First-principles data

[DFT (PBEsol)] BeCo (Pm-3m): unit-cell edge length a = 2.565 angstrom, calculated density = 6.683 g/cm^3, mean distance to the closest neighbouring atom = 2.222 angstrom, mean Be–neighbor distance (8 nearest neighbors) = 2.222 angstrom; vs observed: a = 2.611 Å (CsCl type (B2)), density 6.307 g/cm³ (X-ray density)
[DFT (PBE)] trigonal Ti3Ta3Al2C4 (P3m1), Ge_Al (next to 6 Al and 6 Ta), 1 in 8: unit-cell edge length a = 3.099 angstrom, unit-cell edge length c = 18.71 angstrom, doped-site bond distance d_avg, averaged over the 12 nearest neighbours = 2.968 angstrom, per-atom volume change ΔV/V0 = -0.253 %
[DFT (PBE)] MnCoP (P-62m): unit-cell edge length a = 5.844 angstrom, unit-cell edge length c = 3.435 angstrom, calculated density = 7.101 g/cm^3, mean distance to the closest neighbouring atom = 2.275 angstrom, mean P–neighbor distance (9 nearest neighbors) = 2.358 angstrom
[r2SCAN meta-GGA] tetragonal SnSi7 (P-4m2), Ga_Si (site 2 of 4), 1 in 28: unit-cell edge length a = 3.930 angstrom, unit-cell edge length c = 11.29 angstrom, doped-site bond distance d_avg, averaged over the 4 nearest neighbours = 2.401 angstrom, per-atom volume change ΔV/V0 = 0.408 %
[DFT (PBEsol)] tetragonal Zr2N (P42/mnm), Nb_Zr, 12.5% Nb: unit-cell edge length a = 5.334 angstrom, unit-cell edge length c = 3.250 angstrom, doped-site bond distance d_avg, averaged over the 3 nearest neighbours = 2.178 angstrom, per-atom volume change ΔV/V0 = -2.167 %
[DFT (PBE)] beta-MoGe2, Ti_Mo, 1 in 9: unit-cell edge length a = 3.338 angstrom, unit-cell edge length c = 8.314 angstrom, doped-site bond distance d_avg, averaged over the 10 nearest neighbours = 2.745 angstrom, per-atom volume change ΔV/V0 = 0.572 %
[DFT (PBEsol)] Ga3AsSb2 (Cmc21): unit-cell edge length a = 4.209 angstrom, lattice constant b = 21.79 angstrom, unit-cell edge length c = 6.924 angstrom, calculated density = 5.519 g/cm^3, mean distance to the closest neighbouring atom = 2.519 angstrom, mean Sb–neighbor distance (4 nearest neighbors) = 2.634 angstrom
[DFT (PBE)] tetragonal perovskite BaTiO3: unit-cell edge length a = 3.985 angstrom, unit-cell edge length c = 4.203 angstrom; vs observed: a = 3.989, c = 4.029 Å (tetragonal perovskite type)
[r2SCAN meta-GGA] chalcopyrite ZnGeAs2, Cu_Zn, 12.5% Cu: unit-cell edge length a = 5.643 angstrom, unit-cell edge length c = 11.24 angstrom, doped-site bond distance d_avg, averaged over the 4 nearest neighbours = 2.365 angstrom, per-atom volume change ΔV/V0 = -0.789 %
[DFT (PBE)] L12 Pd3Fe: unit-cell edge length a = 3.887 angstrom; vs observed: a = 3.852 Å (AuCu3 type, 296 K, ordered, about 12% Pd on Fe sites, neutron powder diffraction)
[r2SCAN meta-GGA] C49 HfSi2: unit-cell edge length a = 3.655 angstrom, lattice constant b = 14.60 angstrom, unit-cell edge length c = 3.639 angstrom; vs observed: a = 3.677, b = 14.55, c = 3.649 Å (X-ray diffraction, on the paper's own axes)
[r2SCAN meta-GGA] rock salt SrTe (Fm-3m): unit-cell edge length a = 6.706 angstrom; vs observed: a = 6.66 Å (NaCl type, 298 K)